DFT results

## alpha-Li2IrO3 [C2/m, #12]
HSE06 results
remark: the highest polar mode's
transverse optical phonon frequency at the Γ point: 602 cm⁻¹

## YbB6 [Pm-3m, #221]
BEEF-vdW results
heat of formation: -0.41 eV per atom

## BeAl6O10 [P21/c, #14]
r2SCAN results
atomisation energy per atom: 6.43 eV per atom

## brucite Mg(OH)2 [P-3m1, #164]
BEEF-vdW results
bulk modulus K: 31 GPa
observed: bulk modulus 42 GPa (quasi-hydrostatic compression)

## full-Heusler Ni2TiIn
BLYP results
heat of formation: -0.29 eV per atom
observed: formation enthalpy -114 kJ/mol (298 K, direct reaction calorimetry)

## CuAl2-type Zr2Ni
optB88-vdW results
vL: 4.52 km/s
shear sound velocity: 1.62 km/s
Debye temperature (ΘD): 204 K
observed: longitudinal speed of sound 4.3 km/s (tetragonal CuAl2-type, 300 K, ultrasonic sound velocity), transverse speed of sound 1.801 km/s (tetragonal CuAl2-type, 300 K, ultrasonic sound velocity), Debye temperature 216 K (CuAl2 type)

## In4Te3 [Pnnm]
LAK results
remark: it relaxed far from the starting structure
atomic volume: 37.6 Å³/atom
observed: volume 31.62 Å³/atom (diffraction)

## KCl
r2SCAN+D4 results
heat of formation: -2.27 eV per atom
observed: formation enthalpy -436 kJ/mol (NaCl type)

## A15 Nb3Au
revPBE results
heat of formation: -0.10 eV per atom

## 1T-NiTe2 [P-3m1]
vdW-DF-cx results
heat of formation: -0.25 eV per atom
observed: formation enthalpy -21 kcal/mol (298 K)

## defect chalcopyrite HgIn2Te4
r2SCAN results
atomic volume: 36.2 Å³/atom
observed: volume 33.81 Å³/atom (diffraction)

## CsInTe2 [C2/c]
r2SCANh results
heat of formation: -0.98 eV per atom

## RuIn3 [P42/mnm], on the r2SCAN structure
G0W0@r2SCAN results
computed Eg (direct): 0.90 eV

## alpha-Ta5Si3 [I4/mcm, #140]
PET-MAD (a learned potential that was trained on r2SCAN), at its own relaxed structure and not DFT's results
heat of formation: -0.67 eV per atom
observed: formation enthalpy -335 kJ/mol (298 K)

## AuCu3-type TmPt3
RPBE results
atomic volume: 17.5 Å³/atom
observed: volume 16.48 Å³/atom (diffraction)

## 1T-SnSe2
r2SCANh results
computed Eg (direct): 1.96 eV
observed: smallest direct gap 1.62 eV (CdI2 type, single crystal, 300 K, forbidden direct transitions, optical absorption edge)

## tetragonal LiYF4
r2SCAN results
heat of formation: -4.07 eV per atom

## BaGa2Si2O8 [C2/c, #15]
r2SCANh results
computed Eg (direct): 5.77 eV

## Cs2Ag2TiS4 [P42/mcm, #132]
r2SCAN-L results
heat of formation: -1.16 eV per atom

## ScPd [Pm-3m]
r2SCAN+rVV10 results
atomisation energy per atom: 5.23 eV per atom

## cubic Cu3N
revPBE results
remark: without LO-TO splitting
top zone-centre optical mode: 604 cm⁻¹
observed: Cu3N (cubic anti-ReO3, Pm-3m): highest zone-centre phonon 629.1 cm⁻¹ (film, FTIR reflectivity and transmissivity)

## AgSbO3 [Fd-3m, #227]
B3LYP results
computed band gap Eg: 2.18 eV
observed: band gap 2.3 eV (powder, spectroscopic ellipsometry)

## monoclinic LaPO4
r2SCAN0 results
remark: of the electrons alone, at long wavelengths
refraction index: 1.75
n_max − n_min: 0.0518
observed: refractive index 1.84 (monazite, at 589 nm, greatest principal value)

## HfB2O5 [P21/c, #14]
PBEsol, Reuss's bound at 300 K, on the crystal relaxed again in that results
bulk modulus K: 220 GPa
observed: bulk modulus 223 GPa (single crystal, synchrotron single-crystal X-ray diffraction in a diamond anvil cell)

## alpha-SrTa2O6, at the r2SCAN geometry
CAM-B3LYP results
computed band gap Eg: 8.00 eV
observed: band gap 4.4 eV (powder, diffuse-reflection absorption spectroscopy)

## LiNb3O8 [P21/c]
RPBE results
lattice parameter a: 7.694 Å
cell parameter along the b axis: 5.104 Å
c: 15.717 Å
∠(a, c): 106.46 °
observed: a = 7.456 Å (powder X-ray diffraction, on the paper's own axes)

## GdRh2Si2 [I4/mmm]
vdW-DF-cx results
vL: 5.82 km/s
shear sound velocity: 3.34 km/s
Debye temperature (ΘD): 435 K

## MgCu2 [Fd-3m]
OFR2 results
lattice parameter a: 6.918 Å
observed: a = 7.04 Å (Cu2Mg type (C15))

## Na2Ti6O13 [C2/m, #12]
r2SCAN results
atomic volume: 12.2 Å³/atom
observed: volume 12.20 Å³/atom (diffraction)

## α-BeH2
HSE06 results
heat of formation: -0.08 eV per atom
observed: BeH2 (phase not stated): formation enthalpy -19.05 kJ/mol (298 K)

## Hg2SO4 [P2/c, #13]
PET-OMat (a learned potential that was trained on PBE), at its own relaxed structure and not DFT's results
heat of formation: -0.94 eV per atom
observed: formation enthalpy -741.99 kJ/mol, or -1.0986 eV/atom (298 K)

## monazite-type LaVO4
PBE+U results
heat of formation: -3.17 eV per atom